Crystal  Symmetry  Case  Functional  Remark  Volume [Å^3/atom]  lab value
TaMo₄W  No. 38  -  r2SCAN+SOC  -  16  -
AgCu₂  No. 194  -  optB88-vdW  -  14  -
Hf₂NbAu  No. 123  -  PET-OMat-S (machine-learned potential)  -  20  -
K₂NaSb  No. 216  -  DFT-LDA  -  30  -
NbAgCo₄  No. 216  -  hybrid DFT (HSE06)  doubtful  14  -
Sc₂InN₃  No. 164  -0.5% uniaxial strain along [0001]  DFT (r2SCAN)  -  12  -
YCuRh2C  P4/mmm  -  MS1  -  14  -
Zr₄PtGa  No. 97  -  DFT (PBEsol)  -  20  -
ScYTl₂Te₃S  No. 6  -  PET-MAD-S 1.6 (machine-learned potential)  -  31  -
Fr₂AgGaF₆  No. 225  -  DFT (PBEsol)  -  17  -
Sn₇Ge₃PbSi  No. 156  at 1.5 GPa  hybrid DFT (HSE06)  -  30  -
NaAlTe2  C2  -  DFT-LDA  -  42  -
NbIn₃  No. 139  -  optB86b-vdW  -  21  -
BaSr2S3  Immm  -  PET-OMat-S (machine-learned potential)  -  31  -
Sc₂TiZn  No. 123  -  r2SCAN+rVV10  -  19  -
Ga2TeSSe  Cc  -  DFT (PBEsol)  -  28  -
zinc titanium nitride  No. 122  -  PET-OMat-S (machine-learned potential)  -  12  -
MgSc₂Ti  No. 65  -  DFT (PBEsol)  doubtful: it relaxed to a cell whose proportions differ from the given one's by over 8%  21  -
Hf4PtAg  P4/mmm  -  DFT-LDA  -  19  -
Ag2InGaSeTe3  P1  at 6 GPa  rev-vdW-DF2  -  26  -
La5YSnSiC2  Immm  -  DFT (r2SCAN)  -  27  -
RbPt2Se3  R-3m  -  PET-OMat-S (machine-learned potential)  -  28  -
rhombohedral cadmium metastannate  -  +2.4% biaxial strain in the (10-10) plane  DFT (PBEsol)  -  13  -
WMo₂Al  No. 40  -  PET-MAD-S 1.6 (machine-learned potential)  -  15  -
Sc₅Au  No. 12  -  DFT (r2SCAN)  -  23  -
MgZn₄O₅  No. 119  -  DFT (PBEsol)  -  12  -
TlCdInI₂Br₄  No. 5  -  DFT (r2SCAN)  -  37  -
Hf₂Ta₂CN₃  No. 99  -  BLYP  -  12  -
plumbous oxide  No. 87  -  DFT (r2SCAN)  -  24  PbO (P4/nmm): volume 19.68 Å³/atom (77 K, diffraction)
Na₂SnCl₄F₂  No. 12  -  hybrid DFT (HSE06)  -  22  -
Sr3Ti2SnO9  P-3m1  -  DFT (PBEsol)  -  12  -
Rb₂AsOF₅  No. 107  -0.5% biaxial strain in the (110) plane  SevenNet-l3i5 (machine-learned potential)  -  19  -